Calculated properties

Zn3STe2 (space group Imm2), (100) surface, 12.4 Å film; BEEF-vdW; ionization potential: 5.68 eV
barium nickel fluoride (Ba2NiF6) (space group No. 164), (10-10) face, 9.9 Å film; PBEsol; ionization potential: 3.62 eV
copper tin chloride (Cu2SnCl6) (space group No. 148), ultrathin sheet, 1 layer; rVV10; ionization potential: 6.18 eV
InSb2Se(010) surface (space group No. 2), 20.9 Å film; PBEsol (remark: doubtful: the cells may differ in a second way, such as a distortion that only some of them made, so their differences needn't come from the stated change); ionization potential: 4.68 eV
silver tin indium selenide (AgSnInSe3) (space group No. 63), (010) face, 13.4 Å film; HISS; ionization potential: 5.60 eV
Li2Nb2Se3S(11-20) surface (space group No. 156), 5.2 Å film; HISS; ionization potential: 5.10 eV
zirconium sulfide (ZrS2) (space group No. 166), ultrathin sheet, 2 layers; MS2; ionization potential: 6.71 eV [experiment: ZrS2 (P-3m1): ionisation energy 6.9 eV (single crystal, (001) face, photoemission threshold)]
CdSbO2Cl (space group P21/m), (010) surface, 10.0 Å film; vdW-DF3-opt1; ionization potential: 6.16 eV
W2SeTe3, ultrathin sheet; r2SCAN+rVV10 (remark: doubtful); ionization potential: 4.83 eV
Ba2HgSb2 (space group Cmc21), (100) surface, 4.9 Å film; HSE06; ionization potential: 3.03 eV
BeZnGe2As4 (space group I-4), (100) surface, 11.0 Å film; HSE06; ionization potential: 5.44 eV
indium manganese vanadium fluoride (InMnVF6) (space group No. 149), (11-20) face, 8.2 Å film; PBEsol+U; ionization potential: 5.37 eV
lead cadmium selenide (PbCd2Se3) (space group No. 15), (010) face, 12.3 Å film; HSE06; ionization potential: 5.13 eV
Ag2SiSe3(100) surface (space group No. 36), 12.0 Å film; PBEsol; ionization potential: 5.38 eV
barium titanium oxide (BaTiO3) (space group No. 15), (001) face, 11.9 Å film; r2SCAN+D3(BJ)-ATM; ionization potential: 5.77 eV
cesium sodium hydride (CsNa2H3) (space group No. 71), (010) face, 9.5 Å film; LDA; ionization potential: 4.02 eV
magnesium actinium oxide (MgAc2O4) (space group No. 139), (100) face, 5.9 Å film; SOGGA; ionization potential: 3.34 eV
Ga5NP4 (space group Imm2), (100) surface, 3.7 Å film; HSE06@PBE; ionization potential: 6.36 eV
calcium lead bromide (CaPb2Br6) (space group No. 12), ultrathin sheet, 1 layer; r2SCAN+rVV10; ionization potential: 7.26 eV
sodium tin selenide (Na4SnSe4) (space group No. 114), (101) face, 10.8 Å film; HSEsol; ionization potential: 5.30 eV
copper platinum fluoride (CuPtF6) (space group No. 148), (10-10) face, 7.2 Å film; HSE12s (remark: doubtful: this k-mesh is coarse for a metal); ionization potential: 10.14 eV
sodium radium iridium hydride (NaRaIrH6) (space group No. 216), (110) face, 5.6 Å film; r²SCAN; ionization potential: 4.54 eV
lithium lanthanum arsenide (Li3LaAs2), (10-10) thin film, about 11 Å thick, with Na for the outermost Li; MS-PBEl; ionization potential: 2.89 eV
sodium phosphide (NaP), (001) thin film, about 10 Å thick; TASK; ionization potential: 2.23 eV
francium lutetium sulfide (FrLuS2) (space group No. 194), (11-20) face, 6.0 Å film; HSE06; ionization potential: 4.23 eV
mercury phosphide (HgP2) (space group No. 194), (11-20) face, 4.9 Å film; PBEsol; ionization potential: 4.83 eV
Sb3AsSe6 (space group P21/m), sheet, 2 layers; vdW-DF2; ionization potential: 5.15 eV
Cd3STe2(11-20) surface (space group No. 156), 8.9 Å film; HSE06; ionization potential: 5.98 eV
SnPtS2Te2(110) surface (space group No. 44), 10.8 Å film; r2SCAN+SOC; ionization potential: 5.22 eV
thorium chromium sulfide (ThCrS3) (space group No. 62), (001) face, 5.8 Å film; r²SCAN (remark: not the ground state); ionization potential: 5.04 eV
In5PAs2Sb2(100) surface (space group No. 44), 4.4 Å film; HISS+SOC; ionization potential: 5.62 eV
In2GaP2As(010) surface (space group No. 8), 8.2 Å film; LDA; ionization potential: 5.17 eV